With MACE-MPA-0 (machine-learned potential), we obtain for Ge4 Ir1 Pt1 (space group P4/mmm) a volume of 18.1 Å3/atom. Calculations on Pb2 S1 Se3 (space group Fmm2) with DFT (PBEsol) yield a maximum phonon frequency at Γ (simulation cell) of 357.5 cm^-1. Calculations on Ti3W2 (space group R-3m) with DFT-LDA yield a formation enthalpy of -0.04 eV/atom. Calculations on Nb2 S6 Sr1 (space group C2/m) with DFT (r2SCAN) yield a mean first-shell distance at the S site of 2.420 Å. Calculations on Bi1 K2 La1 Se4 (space group P2/m) with DFT (r2SCAN) yield a mean clamped-ion dielectric constant of 6.143 and an orientationally averaged refractive index in the long-wavelength limit of 2.479. With optB88-vdW, we obtain for Al1 Cu1 Ga2 La1 (space group Imm2) (on the lattice of LaPtGa2Al) a N(E) within ~0.2 eV of E_F of 0.282 states/eV per atom. Calculations on C1 Ga1 Nb1 Ti1 (space group P63mc) with DFT (PBEsol) yield a min. optical phonon freq. at Γ (imag. as negative) of 87.28 cm^-1, a ρ_ph(300 K) in the ab plane of 21.83 uOhm cm, an e-ph resistivity at 300 K (I ∥ c) of 19.24 uOhm cm, an electron-phonon coupling constant λ of 0.213 and a mean free path l_e of conduction electrons at 300 K of 11.21 nm. With DFT (r2SCAN), we obtain for Sn4SiGe3 (space group Cm) (+1% uniaxial strain along [001]) an energy difference ΔE with respect to the unstrained lattice of 0.880 meV per atom and a longitudinal stress in uniaxial tension (+) or compression (−) of 0.981 GPa. With DFT (r2SCAN), we obtain for Al2 Cs2 N2 S1 (space group C2/m) a N-site bond length averaged over the 3 nearest neighbours of 1.921 Å. Calculations on As1 La1 Rh2 Si1 (space group I4mm) with PBEsol+DMFT yield a calculated E_g of 0.00 eV. With hybrid DFT (HSE06), we obtain for Mn1 Nb2 Ti1 (space group Immm) a formation enthalpy of 0.31 eV/atom. With DFT (PBEsol), we obtain for Cd3 S1 Te4 Zn2 (space group Cm) (-2.4% biaxial strain in the (010) plane) a calculated lowest direct bandgap of 0.806 eV. With rVV10, we obtain for HfMoSe4 (space group C2/m) a formation enthalpy of -0.75 eV/atom. With DFT (r2SCAN), we obtain for Ag1 Sc1 Se2 (space group R-3m) a calculated lowest direct bandgap of 1.564 eV. Calculations on K4Pb2BiSb3 (space group Cm) with PET-MAD-S 1.6 (machine-learned potential) yield a modulus of rigidity (Hill average) of 6.25 GPa, a Young's modulus E in the Hill approximation of 16.11 GPa, a maximum phonon frequency at Γ (simulation cell) of 143.8 cm^-1, a ΔE_mix vs. Ibam K2PbSb2 and Ibam K2PbBi2 of 0.857 meV per atom, a VRH Poisson's ratio of 0.288 and a polycrystalline longitudinal sound velocity of 2.184 km s⁻¹. With hybrid DFT (HSE06), we obtain for Fe5Ga (space group Cmmm) a min. optical phonon freq. at Γ (imag. as negative) of 88.28 cm^-1. Calculations on Al2 In2 N1 Sb3 (space group R3m) with DFT (r2SCAN) yield a formation enthalpy of 0.01 eV/atom. With DFT (r2SCAN), we obtain for Cl4 Pd1 Sr1 (space group I4/mcm) a hole effective mass (harmonic mean over directions) of 2.248 m₀ and a maximum phonon frequency at Γ (simulation cell) of 312.2 cm^-1. With DFT (PBEsol), we obtain for Al1 N1 (space group Fm-3m) (-1% biaxial strain in the (110) plane) a volume of 8.1 Å3/atom. Measurements on unstrained Al1 N1 (P63mc) find a volume of 10.43 Å³/atom (diffraction). Calculations on Cd4 Po2 S1 Se1 (space group I-4) with PET-MAD-S 1.6+D3(BJ) (machine-learned potential) yield a min. optical phonon freq. at Γ (imag. as negative) of 29.62 cm^-1. With DFT (PBEsol), we obtain for Ga1 Ir2 Mg1 (space group P4/mmm) (+1.5% biaxial strain in the (100) plane) a min. optical phonon freq. at Γ (imag. as negative) of 81.35 cm^-1. With vdW-DF3-opt2, we obtain for Al1 Ga1 P1 Sb1 (space group P3m1) a volume of 24.6 Å3/atom. With DFT (PBEsol), we obtain for Ga5 In3 Sb8 (space group P3m1) an incompressibility of 47 GPa. With PBEsol+D3(BJ), we obtain for S1 Si1 (space group Cmc21) (+1% biaxial strain in the (010) plane) an energy difference ΔE with respect to the unstrained lattice of 1.387 meV per atom and an average in-plane stress (tensile positive) of 1.186 GPa. With GAM, we obtain for Si (space group Ia-3) (-3% biaxial strain in the (001) plane) a volume of 17.1 Å3/atom. As measured, unstrained Si (Ia-3) has a volume of 18.26 Å³/atom (diffraction). Calculations on Dy1 O8 V2 Y1 (space group I-4m2) with HISS yield a maximum local spin moment of 4.936 μB. Calculations on h-BN (-1.5% uniaxial strain along [1-100]) with RS-DDH yield a calculated lowest direct bandgap of 6.837 eV. Experiment gives BN (hexagonal (h-BN), P63/mmc) a smallest direct gap of 6.45 eV (film, doped, 300 K, photocurrent excitation spectroscopy). Calculations on Pd4 Se1 (space group P-421c) (-2% biaxial strain in the (001) plane) with DFT (PBEsol) yield a min. optical phonon freq. at Γ (imag. as negative) of 70.49 cm^-1. Calculations on C1 N1 Nb1 Ti1 (space group I-4m2) with PET-MAD-S 1.6 (machine-learned potential) yield a volume of 10.5 Å3/atom. Calculations on YGe2NbO8 (space group I-4) with PET-MAD-S 1.6+D3(BJ) (machine-learned potential) yield a volume of 10.5 Å3/atom. With PET-OMat-S (machine-learned potential), we obtain for As4 Ga3 In4 P3 (space group R3m) (+3% uniaxial strain along [0001], other dimensions held) an energy difference ΔE with respect to the unstrained lattice of 8.086 meV per atom and a longitudinal stress in uniaxial tension (+) or compression (−) of 3.285 GPa. With r2SCAN+D4, we obtain for Al1 In1 Li2 S3 Se1 (space group P1) a mean clamped-ion dielectric constant of 4.500 and an orientationally averaged refractive index in the long-wavelength limit of 2.121.